Computed values

Y4AsBiSb2 (Cmmm), biaxial ε_∥ = -1.2%, (001) plane by DFT-r2SCAN -> calculated band gap 0.00 eV
SnZnIn2N4 (Pm) by DFT-HSE06 -> calculated band gap 0.59 eV
GaNi2Lu2 (Immm) by DFT-r2SCAN -> calculated band gap 0.00 eV
TiMg4SiO8 (F-43m) by DD-RSH-CAM -> calculated band gap 8.57 eV
MgBiSbF12 (P1), +3% biaxial strain in the (001) plane, other dimensions held by HSE12 -> calculated band gap 5.62 eV
ordered GaP0.4As0.6 (I-4m2), constrained to the In5P2As3 lattice by vdW-DF2 -> calculated band gap 0.00 eV; vs experimental value: unstrained GaP0.4As0.6 (alloy, F-43m): band gap 1.91 eV (300 K)
W5TiTa4 (P4/mmm) by HISS+SOC -> calculated band gap 0.00 eV
Ta5Ge (P2/m) by DFT-HSE06 -> calculated band gap 0.00 eV